Simulation summary

According to PBE, LaYNb2O8 (space group C2) (remark: doubtful) has an electron effective mass of 1.38 electron masses. At the CHGNet 0.3.0 (machine-learned potential) level, AlB2-type B$_2$Sc (space group P6/mmm) ((10-10) plane strained biaxially by +1.6%, remaining dimensions unchanged) shows an energy relative to the unstrained cell of 7.687 meV/atom and a mean in-plane stress, positive in tension of 6.551 GPa. At the PBE level, antifluorite Rb2S (space group Fm-3m) (+2.25% uniaxial strain along [001], other dimensions held) shows a theoretical smallest direct gap of 2.300 eV. According to PBEsol, tetragonal Co$_2$Si$_2$Y (space group I4/mmm) has an elastic constant C33 of 252.9 GPa, an elastic constant C44 of 118.0 GPa, a Poisson's ratio (Hill average) of 0.238, a longitudinal speed of sound in a polycrystal of 6.910 km/s, a transverse speed of sound in a polycrystal of 4.054 km/s and an elastic Debye temperature of 552.3 K. According to PBEsol, hexagonal Hg$_2$Pb (space group P6/mmm) has an elastic constant C13 of 46.56 GPa, an elastic constant C33 of 53.08 GPa, an elastic constant C44 of 11.14 GPa, a Poisson's ratio (Hill average) of 0.444, a longitudinal speed of sound in a polycrystal of 2.152 km/s and a transverse speed of sound in a polycrystal of 0.684 km/s. At the PBEsol on HSE06 bands + SOC level, trigonal AlBaGeH (space group P3m1) shows an electron mobility at 300 K (mean over directions) of 129.7 cm²/(V s), an electron mobility at 300 K (in the basal plane) of 171.4 cm²/(V s), an electron mobility at 300 K (along c) of 46.34 cm²/(V s), a hole mobility at 300 K (mean over directions) of 160.6 cm²/(V s), a hole mobility at 300 K (in the basal plane) of 199.5 cm²/(V s) and a hole mobility at 300 K (along c) of 82.59 cm²/(V s). According to PBEsol, frankdicksonite (BaF$_2$) has a volume of 19.2 Å³ per atom. When it is measured, the volume is 19.86 Å³/atom (diffraction). According to PBE, trigonal N$_2$SiZn (space group P3m1) ((10-10) biaxial strain, ε = +1%) has a theoretical band gap of 0.51 eV. At the PBEsol level, cubic BeTe (space group F-43m) shows an elastic constant C44 of 50.23 GPa, a Poisson's ratio (Hill average) of 0.225, a longitudinal speed of sound in a polycrystal of 4.724 km/s, a transverse speed of sound in a polycrystal of 2.815 km/s and an elastic Debye temperature of 330.6 K. At the HSE06 level, MgGeN2 (space group P3m1) (+0.8% biaxial strain in the (0001) plane) shows a theoretical band gap of 1.35 eV. When MgGeN2 (Pna21) is measured, the band gap is 4.28 eV (film, optical transmittance). According to PBE, AlB2-type B$_2$Mg (under uniaxial strain of +1.6% in the [0001] direction, other dimensions fixed) has a resistivity times mean free path, ρλ (in the basal plane) of 8.387 10⁻¹⁶ Ω m², a resistivity times mean free path, ρλ (along c) of 11.59 10⁻¹⁶ Ω m², an energy relative to the unstrained cell of 1.947 meV/atom and a uniaxial stress, positive in tension of 3.891 GPa. At the PBEsol level, tetragonal AlGa$_2$P$_2$Sb (space group I-4m2) shows a hole mass (harmonic mean over directions) of 0.163 m_e, a shear modulus (Hill average) of 40.98 GPa, a Young's modulus (Hill average) of 103.4 GPa, an elastic constant C11 of 138.2 GPa and an elastic constant C12 of 27.93 GPa. According to r2SCAN, cubic GeLi$_2$Zn (space group F-43m) has a Poisson's ratio (Hill average) of 0.167, a longitudinal speed of sound in a polycrystal of 5.128 km/s, a transverse speed of sound in a polycrystal of 3.241 km/s and an elastic Debye temperature of 437.4 K. At the r2SCAN level, tetragonal B$_2$Y (space group I4/mmm) (in the unit cell of YC$_2$) shows a resistivity times mean free path, ρλ (in the basal plane) of 15.14 10⁻¹⁶ Ω m² and a resistivity times mean free path, ρλ (along c) of 5.210 10⁻¹⁶ Ω m². According to PBE, rock-salt BrLi (space group Fm-3m) has a Poisson's ratio (Hill average) of 0.241, a longitudinal speed of sound in a polycrystal of 3.708 km/s, a transverse speed of sound in a polycrystal of 2.167 km/s and an elastic Debye temperature of 259.7 K. In experiments on it, the Poisson's ratio is 0.256 (298 K, isotropic value quoted from compiled elastic data), the longitudinal speed of sound is 3.624 km/s (rock salt, 295 K, Hill average of single-crystal elastic constants, ultrasonic pulse), the transverse speed of sound is 2.059 km/s (rock salt, 300 K, Hill average of single-crystal elastic constants, ultrasonic pulse) and the Debye temperature is 245 K. According to PBE, AuCu3-type Ga$_3$Sc ((111) biaxial strain, ε = -1.5%) has a density of states within about 0.2 eV of the Fermi level of 0.437 states/eV per atom, an energy relative to the unstrained cell of 3.818 meV/atom and a mean in-plane stress, positive in tension of -2.163 GPa. At the r2SCAN level, alpha-NiS (space group P63/mmc) (at 10 GPa) shows a phonon-limited resistivity at 300 K of 34.2 μΩ cm. At the GFN1-xTB (tight binding) level, alpha-Ti (space group P63/mmc) (at 9 GPa) shows a volume of 17.3 Å³ per atom. Experimentally, Ti (P63/mmc) at ambient pressure has a volume of 17.64 Å³/atom (diffraction). At the PBE level, AuCu3-type In$_3$Sc shows a volume of 23.1 Å³ per atom. In the lab, it shows a volume of 22.18 Å³/atom (diffraction). According to PBEsol, PbS (space group F-43m) has a density of 5.689 g/cm³, a mean distance to the nearest neighbour of 2.831 Å, a lattice constant a of 6.537 Å and a shortest distance from Pb to another atom of 2.831 Å. Measurements on PbS (galena, Fm-3m) find a density of 7.58 g/cm³ (298 K, approximate). At the LDA level, ScInN2 (space group P4/mmm) (1 + 1 superlattice) shows a volume of 11.5 Å³ per atom. At the PBE+D3 level, tetragonal ordered MgS$_{0.5}$Se$_{0.5}$ (space group P-4m2) shows a volume of 24.2 Å³ per atom. At the PET-MAD-S 1.6+D3(BJ) (machine-learned potential) level, rhombohedral KNbO$_3$ ((0001) biaxial strain, ε = -2.25%) shows an energy relative to the unstrained cell of 11.19 meV/atom and a mean in-plane stress, positive in tension of -6.455 GPa. According to PBE0@PBE, rhombohedral BGaP$_2$ (space group R3m) ((0001) biaxial strain, ε = +2%) has a theoretical band gap of 1.96 eV.